Ca3CoRhO6 (R-3c): theory against experiment

### Lattice constant a
| source | value | notes |
|---|---|---|
| measured | 9.202 Å | 298 K, powder X-ray diffraction |
| measured | 9.202 Å | - |
| r2SCAN | 9.139 Å | calculated |

### Net moment
| source | value | notes |
|---|---|---|
| measured | 0.3636 μB | saturation moment per atom, in a saturating field, field-induced saturation magnetisation |
| HSE06 | 0 μB/atom | calculated |
| r2SCAN | 0.364 μB/atom | calculated |

### Lattice constant c
| source | value | notes |
|---|---|---|
| measured | 10.73 Å | 298 K, powder X-ray diffraction |
| measured | 10.73 Å | - |
| r2SCAN | 10.71 Å | calculated |